Tm6FeSb2 (P-62m): theory against experiment

Volume
- calculated, r²SCAN+rVV10: 25.38 Å³/atom
- experiment: 25.32 Å³/atom (diffraction)